Within PET-MAD-S 1.6 (machine-learned potential), CuGaSe2 (space group P4/mmm) (+3% uniaxial strain along [001]) is found to have a V/N of 18.4 Å^3/atom. Measurements on unstrained CuGaSe2 (I-42d) find a volume of 21.76 Å³/atom (293 K, diffraction).

Sn$_2$GeSi (space group No. 115) (under 1.5 GPa pressure) was studied in PBEsol, where its V/N equals 27.0 Å^3/atom.

AlGa$_2$NAs$_2$ (space group No. 156) (under biaxial strain of +0.75% in the (0001) plane) was studied in PET-OMAD-S (machine-learned potential), where its V/N equals 18.8 Å^3/atom.

Within CHGNet 0.3.0 (machine-learned potential), Ni$_2$CoSi$_6$ (space group No. 139) (under 1.5 GPa pressure) is found to have a V/N of 12.9 Å^3/atom.

BaSbBr (space group Fdd2) was studied in PET-MAD-S 1.6 (machine-learned potential), where its V/N equals 39.6 Å^3/atom.

Ru2GeSi (space group Fm-3m) was studied in LDA, where its V/N equals 12.7 Å^3/atom.

Within LDA+U, TiZrPb$_2$O$_6$ (space group No. 99) is found to have a V/N of 13.1 Å^3/atom.

Fe$_3$Se$_4$ (space group No. 12) (under biaxial strain of +1.6% in the (010) plane) was studied in CHGNet 0.3.0 (machine-learned potential), where its V/N equals 17.1 Å^3/atom. In the lab, unstrained Fe3Se4 (C2/m) shows a volume of 17.70 Å³/atom (diffraction).

Zr$_5$C$_2$N$_3$ (space group No. 166) (under biaxial strain of -1.2% in the (0001) plane) was studied in PBEsol, where its V/N equals 12.0 Å^3/atom.

Within PBE+D3(BJ), Ti2Se3Te (space group P-3m1) is found to have a V/N of 21.5 Å^3/atom.

MgCaO$_4$ (space group No. 14) was studied in PBEsol, where its V/N equals 11.0 Å^3/atom.

In$_3$CuNi (space group No. 156) (-1% [1$\bar{1}$00] uniaxial strain) was studied in PBEsol, where its V/N equals 17.9 Å^3/atom.

Within PBE, ZnCd$_3$S$_2$Se$_2$ (space group No. 156) is found to have a V/N of 26.2 Å^3/atom.

NbHf3O8 (space group P2/m) was studied in MACE-MPA-0 (machine-learned potential), where its V/N equals 12.7 Å^3/atom.

scheelite-type TcKO$_4$ (under 9 GPa pressure) was studied in PBE, where its V/N equals 14.3 Å^3/atom. In experiments on TcKO4 (I41/a) at ambient pressure, the volume is 16.99 Å³/atom (diffraction).

theta-TaN was studied in PBE, where its V/N equals 10.9 Å^3/atom. In experiments on it, the volume is 10.78 Å³/atom (diffraction).

Within PBE, breithauptite (NiSb) (space group No. 194) is found to have a V/N of 17.7 Å^3/atom. As measured, it has a volume of 17.22 Å³/atom (diffraction).

Within GFN1-xTB (tight binding), Sn7Si5 (space group P3m1) is found to have a V/N of 28.6 Å^3/atom.

Within PET-OMat-S+D3(BJ) (machine-learned potential), LaScBr4Cl2 (space group Pm) (-0.75% uniaxial strain along [001]) is found to have a V/N of 28.8 Å^3/atom.

Within PET-OMAD-S (machine-learned potential), Si$_4$C$_3$Ge (space group No. 8) (-1% [001] uniaxial strain) is found to have a V/N of 12.4 Å^3/atom.

Within MACE-MPA-0 (machine-learned potential), Sn$_3$SiGe$_4$ (space group No. 146) (under biaxial strain of +1% in the (0001) plane) is found to have a V/N of 25.5 Å^3/atom.

TaTiC$_2$ (space group No. 123) was studied in r2SCAN, where its V/N equals 10.7 Å^3/atom.

Ti$_4$FeMnO$_8$ (space group No. 216) (under biaxial strain of -1% in the (001) plane) was studied in PBEsol, where its V/N equals 10.6 Å^3/atom.

Within PBE+D3(BJ), Al$_3$GaAs$_4$ (space group No. 6) is found to have a V/N of 22.8 Å^3/atom.

TiSiC$_2$ (space group No. 186) was studied in PBE, where its V/N equals 11.8 Å^3/atom.

Within SevenNet-l3i5 (machine-learned potential), TaGaSn$_2$O$_6$ (space group No. 123) is found to have a V/N of 12.8 Å^3/atom.

Within SevenNet-0 (machine-learned potential), CuSn4AuBi4 (space group C2) is found to have a V/N of 28.0 Å^3/atom.

NiPtNb (space group No. 44) was studied in RPBE, where its V/N equals 14.9 Å^3/atom.

BiTlS$_2$ (space group No. 166) was studied in PET-OMAD-S (machine-learned potential), where its V/N equals 26.1 Å^3/atom. In the lab, it shows a volume of 26.59 Å³/atom (295 K, diffraction).

Within PBE+D3(BJ), Sb$_4$SSe$_2$Te$_3$ (space group No. 8) (under biaxial strain of +1% in the (001) plane) is found to have a V/N of 28.7 Å^3/atom.

Within SevenNet-l3i5 (machine-learned potential), GeSi$_3$O$_8$ (space group No. 47) is found to have a V/N of 8.4 Å^3/atom.

Ga$_8$CoZr$_2$ (space group No. 123) was studied in PBE, where its V/N equals 16.8 Å^3/atom.